Computed values

Q: What does LDA give for HfPtSe2Te2 (P2/m, #10) (at 4 GPa)?
A: The calculated electronic band gap is 0.00 eV.

Q: What does LDA give for Cs2CaH2Cl2 (P4/mmm, #123) (on the lattice of Rb2CaH2Cl2)?
A: The calculated electronic band gap is 3.49 eV.

Task: estimate the PBE result for SnPbSTe (R3m, #160).
Answer: calculated electronic band gap 0.74 eV

Task: estimate the vdW-DF-cx result for FeB-type MnB (Pnma, #62).
Answer: calculated electronic band gap 0.00 eV
In experiments on it, the band gap is 0 eV (a metal, no gap).

Q: What does r2SCAN give for SrCaC2O6 (Pmc21) (+2.25% biaxial strain in the (001) plane)?
A: The calculated electronic band gap is 5.47 eV.

Task: estimate the PBEsol result for Ga4PAsSb2 (P1, #1) (+0.75% uniaxial strain along [100]).
Answer: calculated electronic band gap 0.00 eV

Q: What does PBE give for Sc2TaNbRu4Si4 (Pm, #6) (+3.38% shear strain between [001] and [100])?
A: The calculated electronic band gap is 0.00 eV.

Task: estimate the PBE+D3(BJ) result for InGaAlAs3 (P3m1, #156) (remark: doubtful: the gap is so narrow that the bands may be crossed or inverted).
Answer: calculated electronic band gap 0.05 eV

Task: estimate the PBE result for Co5PdNi4 (P3m1, #156).
Answer: calculated electronic band gap 0.00 eV

Q: What does HSE06@PBE give for c-Si?
A: The calculated electronic band gap is 1.13 eV.
Experiment gives it a band gap of 1.12 eV (diamond structure).

Task: estimate the PBE result for Zn2SnSiO6 (R3).
Answer: calculated electronic band gap 2.41 eV

Q: What does PBE0@PBE give for ReO3-type WO3 (-1% biaxial strain in the (001) plane)?
A: The calculated electronic band gap is 2.80 eV.
In experiments on unstrained WO3 (P21/c), the band gap is 2.75 eV.

Task: estimate the LDA (VWN) result for Ta2Co (I4/mcm, #140).
Answer: calculated electronic band gap 0.00 eV
Experimentally, it has a band gap of 0 eV (C16, a metal, no gap).

Q: What does HSE06@PBE give for YNbO4 (P2/c, #13) (started as P2/c)?
A: The calculated electronic band gap is 5.39 eV.
As measured, YNbO4 (monoclinic fergusonite, C2/c) has a band gap of 4.56 eV (powder, 300 K, diffuse reflectance).

Task: estimate the PBE result for LuGaPAs (Pmm2, #25).
Answer: calculated electronic band gap 0.22 eV

Q: What does PBE give for BaPbSn2O6 (Amm2, #38)?
A: The calculated electronic band gap is 0.62 eV.